DFT results

When CoMnSi (Pnma) is measured, the volume is 12.27 Å³/atom (diffraction). Within HSE06, CoMnSi [Pnma, no. 62] (remark: doubtful) is found to have a cell volume per atom of 12.3 Å^3/atom.
In experiments on Cr2N (P-31m), the volume is 9.97 Å³/atom (diffraction). hexagonal Cr2N was studied in r2SCAN+rVV10, where its cell volume per atom equals 9.4 Å^3/atom.
Within r²SCAN, LaCoGe2Si [I4mm] is found to have a cell volume per atom of 18.0 Å^3/atom.
Within GGA-PBEsol, Pd2LaSbP [P4/nmm, no. 129] is found to have a cell volume per atom of 19.9 Å^3/atom.
Within GGA-PBEsol, ZnHg3SeSTe2 [P3m1, no. 156] (superlattice, 1/1 stacking) is found to have a cell volume per atom of 29.2 Å^3/atom.
Within HSE06, Rh2K2SeS3 [Cm, no. 8] is found to have a cell volume per atom of 20.8 Å^3/atom.
CoNiIr4Si4 [P-3m1] (1 + 1 superlattice) was studied in r2SCAN+rVV10, where its cell volume per atom equals 13.2 Å^3/atom.
Au5Cr [Cmmm, no. 65] was studied in GGA-PBEsol, where its cell volume per atom equals 16.6 Å^3/atom.